Computed values

## B2Ir2Nb (space group Cc, no. 9)
r2SCAN meta-GGA results
theoretical band gap: 0.00 eV

## CaSe2Th (space group R-3m, no. 166)
r2SCAN meta-GGA results
energy of formation: -1.94 eV/atom

## Zr3TiBe2B6 (space group P6/mmm)
r2SCAN meta-GGA results
energy of formation: -0.85 eV/atom

## SnONH (space group Pnma)
r²SCAN+rVV10 results
lattice thermal conductivity in its best direction at 300 K by the Boltzmann equation in r2SCAN: 41.13 W/(m K)

## CaInLaLi4Te2 (space group P4/nmm, no. 129)
r2SCAN meta-GGA results
theoretical band gap: 0.00 eV

## RbLi2I2Br (space group Imm2)
r²SCAN, at 0 K, by one route results
spontaneous polarisation: 23.4 μC/cm²

## AlInMgO8Zn4 (space group R3m, no. 160)
r2SCAN meta-GGA results
energy of formation: -2.11 eV/atom

## NbO6Sr2V (space group I4/m, no. 87)
r²SCAN+U results
theoretical Kane energy of the transition across the least direct gap: 0.00 eV
theoretical height of the onset of absorption above the band gap: 1.79 eV
birefringence at 589 nm: 0.146
refractive index at 589 nm: 2.83

## Cu2Mn3S4 (space group Cc, no. 9), temperature: 300
r2SCAN meta-GGA results
remark: without scattering by spins
lattice thermal conductivity in its best direction at 300 K by the Boltzmann equation in r2SCAN: 2.47 W/(m K)
mean lattice thermal conductivity with one isotope of each element at 300 K by the Boltzmann equation in r2SCAN: 2.14 W/(m K)
lattice thermal conductivity along a at 300 K by the Boltzmann equation in r2SCAN: 2.41 W/(m K)
lattice thermal conductivity along b at 300 K by the Boltzmann equation in r2SCAN: 2.47 W/(m K)
lattice thermal conductivity along c at 300 K by the Boltzmann equation in r2SCAN: 1.53 W/(m K)

## BiSbTh (space group Pnma, no. 62)
r²SCAN+rVV10 results
shear modulus: 43 GPa
Young's modulus: 108 GPa

## CaLuN3Ta (space group C2/m, no. 12), (10-1) face
r2SCAN meta-GGA results
work function: 1.79 eV

## BeIr2Pt6Si3 (space group R3m, no. 160), (11-23) face
r2SCAN meta-GGA results
surface energy: 2.15 J/m2

## CsScHf3O8 (space group Cm)
r²SCAN0 results
theoretical band gap: 7.10 eV

## Al2B2GeO12Sr2Ti (space group P-3, no. 147), temperature: 300
Boltzmann equation in the hybrid HSE06 results
mean lattice thermal conductivity at 300 K by the Boltzmann equation in HSE06: 6.00 W/(m K)
lattice thermal conductivity in HSE06 at 300 K in the worst direction: 2.75 W/(m K)
ratio of the lattice thermal conductivity in HSE06 at 300 K in the best direction to that in the worst: 2.8
mean width of the phonons, as a share of their frequency, in HSE06 at 300 K: 1.7 %
share of the lattice thermal conductivity that is tunnelling between modes at 300 K by the Boltzmann equation in HSE06: 7.93 %

## Sc6Ag5 (space group Immm), (114) surface
r2SCAN meta-GGA results
remark: perhaps lowered by a distortion
surface energy: 1.28 J/m2

## HfO6Po2 (space group Immm, no. 71)
HSE06, of the electrons alone, at long wavelengths results
birefringence: 0.037
refractive index: 2.521

## rock-salt OYb
r2SCAN meta-GGA results
shear modulus: 96 GPa
Young's modulus: 231 GPa

## Mg2HgCdS4 (space group Pmn21), (100) surface
r2SCAN meta-GGA results
surface energy: 0.47 J/m2

## Hf4C3F2 (space group P-3m1)
r²SCAN+D4 results
volume: 13.1 Å³/atom

## S3Sn2Tl2 (space group C2/c, no. 15), (20-1) face
r²SCAN+rVV10 results
surface energy: 0.31 J/m2

## Sc4TaN5 (space group I4/m)
r2SCAN meta-GGA results
volume: 11.0 Å³/atom

## AlCu6Si (space group Pmm2, no. 25)
r2SCAN meta-GGA results
energy of formation: -0.13 eV/atom

## half-Heusler YPdBi (space group F-43m)
HSE06 hybrid DFT results
theoretical least direct gap: 0.32 eV
experiment: band gap = 0.1 eV (4.6 K, scanning tunnelling spectroscopy)

## Li5AgIn4Al2Te12 (space group I-4), gap: HSE06, wavelength: 248, period: 100, width: 27, height: 150
Meep, on r²SCAN with the gap of HSE06 results
wire-grid extinction ratio at 248 nm: 49.6 dB
wire-grid transmittance at 248 nm: 50 %

## β-As2Te3
HSE06 hybrid DFT results
theoretical band gap: 0.55 eV
experiment: As2Te3 (amorphous): optical gap = 0.83 eV (298 K, Tauc gap)

## Ca4N9Ti5 (space group C2/m, no. 12)
r2SCAN meta-GGA results
volume: 11.8 Å³/atom

## V2CH2 (space group P-3m1)
DFT (PBEsol) results
energy of formation: -0.49 eV/atom

## As3In2IrSr2 (space group P-6m2, no. 187)
r2SCAN meta-GGA results
energy of formation: -0.78 eV/atom

## ErHg (space group Pm-3m, no. 221)
r2SCAN meta-GGA results
bulk modulus: 79 GPa

## CaO6V2 (space group C2/c, no. 15)
r²SCAN+U results
shear modulus: 19 GPa
Young's modulus: 49 GPa

## La2MgO4 (space group Pbam, no. 55)
r2SCAN meta-GGA results
density: 5.96 g/cm³
energy above competing phases: 187 meV/atom
cohesive energy: 6.28 eV/atom

## H6Th2Y (space group Cmmm, no. 65)
r2SCAN meta-GGA results
net moment: 0.00 μB/atom